First-principles data

monoclinic InGaO₃(100) slab (C2/m), 12.7 Å film; HSE06@PBE (remark: doubtful: differences from other cells or methods may come from unequal k-meshes, smearings or other settings); theoretical direct band gap 3.389 eV; vs expt.: bulk InGaO3 (β-Ga2O3 type, C2/m): band gap = 3.3 eV (approximate)
SnS₂(001) slab (Fd3̄m), 10.6 Å film; PBE0@PBE; theoretical direct band gap 2.484 eV; vs expt.: bulk SnS2 (CdI2 type (C6), P-3m1): smallest direct gap = 2.88 eV (direct transition, optical absorption)
ordered Si₀.₅Ge₀.₅(112̄0) slab (P3̄m1), 7.9 Å film, hydrogen-capped; DFT (PBEsol); theoretical direct band gap 1.625 eV
Cs₃HF₂(001) slab (Immm), 19.2 Å film; HSE06@PBE; theoretical direct band gap 3.676 eV
Sr₂TiSnO₆(100) slab (I4/m), 5.6 Å film; HSEsol; theoretical direct band gap 4.621 eV
AlB₃N₂P₂ (Cm); HSE06@PBE; theoretical direct band gap 2.892 eV
anatase-type ZrO₂ (I4₁/amd); DFT (PBE); theoretical direct band gap 4.285 eV; vs expt.: ZrO2 (monoclinic, P21/c): smallest direct gap = 5.3 eV (electron energy loss spectroscopy)
orthorhombic AgInS₂(010) slab, 4.1 Å film; SCAN; theoretical direct band gap 2.529 eV; vs expt.: bulk AgInS2 (Pna21): band gap = 1.98 eV (300 K, polarized electroreflectance)
Sn₃PtSe₈ (C2/m), 2D sheet, 1 layer; HSE06@PBE; theoretical direct band gap 1.447 eV
ordered Cd₀.₅Zn₀.₅Te(112̄0) slab (R3m), 6.8 Å film; PBE0@PBE; theoretical direct band gap 2.963 eV
ordered Sc₀.₅In₀.₅N (P4/mmm); hybrid DFT (HSE06); theoretical direct band gap 1.787 eV
ordered Mg₀.₅Zn₀.₅O (P6̄m2); HSE06@PBE; theoretical direct band gap 3.862 eV; vs expt.: Mg0.5Zn0.5O (alloy, P63mc): band gap = 4.5 eV (film)
SrAgSeF(100) slab (P4/nmm), 4.2 Å film; HSE06@PBE; theoretical direct band gap 1.950 eV
ordered MoS₁.₅Te₀.₅ (Cm), 2D sheet, 2 layers; HSE06@PBE; theoretical direct band gap 1.832 eV
monoclinic GaTe (C2/m), sheet, 2 layers; DFT (LDA); theoretical direct band gap 1.312 eV; vs expt.: GaTe (C2/m): band gap = 1.67 eV (nanostructure, 4 layers, room-temperature photoluminescence peak)
A7 Sb(112̄0) slab, 6.6 Å film; DFT (PBE); theoretical direct band gap 0.431 eV
beta-InSe (P63/mmc), sheet, 1 layer; HSE06@PBE; theoretical direct band gap 2.341 eV; vs expt.: bulk InSe (P63/mmc): band gap = 1.27 eV (300 K, optical absorption)
LaLuO3 (P3m1), (11-20) surface, 5.6 Å film; DFT (PBEsol); theoretical direct band gap 2.880 eV; vs expt.: bulk LaLuO3 (perovskite, Pnma): optical gap = 5.6 eV
CdSnPSb(112̄0) slab (R3m), 4.4 Å film; DFT (PBE); theoretical direct band gap 1.055 eV
wurtzite HgTe(112̄0) slab (P6₃mc), 11.5 Å film; hybrid DFT (HSE06); theoretical direct band gap 1.217 eV; vs expt.: bulk HgTe (zincblende, F-43m): band gap = 0.0 eV (298 K, zero-gap, direct)
MgGeO₃ ilmenite(0001) slab, 4.6 Å film; DFT (LDA); theoretical direct band gap 3.361 eV; vs expt.: bulk MgGeO3 (Pbca): optical gap = 5.68 eV (polycrystal, 295 K, diffuse reflectance)
monoclinic GaAlO3 (C2/m); HSE06@PBE; theoretical direct band gap 5.121 eV; vs expt.: GaAlO3 (alloy, R-3c): band gap = 6.45 eV (film, XPS energy-loss onset)
GeSi₂(112̄0) slab (P3m1), 5.9 Å film, hydrogen-capped; HSE03; theoretical direct band gap 1.996 eV
skippenite (Bi₂Se₂Te) (R3̄m); r²SCAN+D4; theoretical direct band gap 0.997 eV; vs expt.: Bi2Se2Te (alloy, R-3m): band gap = 0.25 eV (ARPES at 10-80 K)